| Compound | Space group | Case | Theory | Result | experiment |
|---|---|---|---|---|---|
| SnSSe | P3̄m1, trigonal | - | LDA | volume per atom 23.0 Å³/atom | - |
| vacancy-ordered double perovskite K₂PtBr₆ | Fm3̄m, cubic | - | LDA | theoretical Eg (direct) 0.743 eV | - |
| Ba2TiPbO6 | P4/mmm | at 10 GPa | PBEsol | theoretical Eg (direct) 0.717 eV | - |
| Tb₈Gd₄Co₅Bi | Immm, orthorhombic | - | PBE+U | cell parameter a 9.496 Å; b 9.581 Å; c 9.980 Å | - |
| ScBi2FeO6 | R3 | +3% biaxial strain in the (0001) plane | PBE0 | highest spin moment of any atom 4.198 μ_B | - |
| InGaN₂ | P4/mmm, tetragonal | in the unit cell of InScN₂ | r2SCAN+rVV10 | theoretical band-gap energy 0.00 eV | In0.5Ga0.5N (alloy, wurtzite, P63mc): band gap 1.75 eV (film, 295 K, optical absorption) |
| Ta3WHfC5 | Imm2 | - | WC | DOS within ~0.2 eV of EF 0.330 states/eV per atom | - |
| face-centered cubic Ru | - | - | PBEsol | elastic modulus C44 276.0 GPa; VRH Poisson's ratio 0.248; vL (polycrystal) 7.031 km s⁻¹; isotropic aggregate VS 4.072 km s⁻¹; θD from the mean sound velocity 567.2 K | Ru (A3, P63/mmc): Debye temperature 580 K; Ru (P63/mmc): longitudinal speed of sound 6530 m/s; Ru (hcp, P63/mmc): Poisson's ratio 0.25, transverse speed of sound 3740 m/s |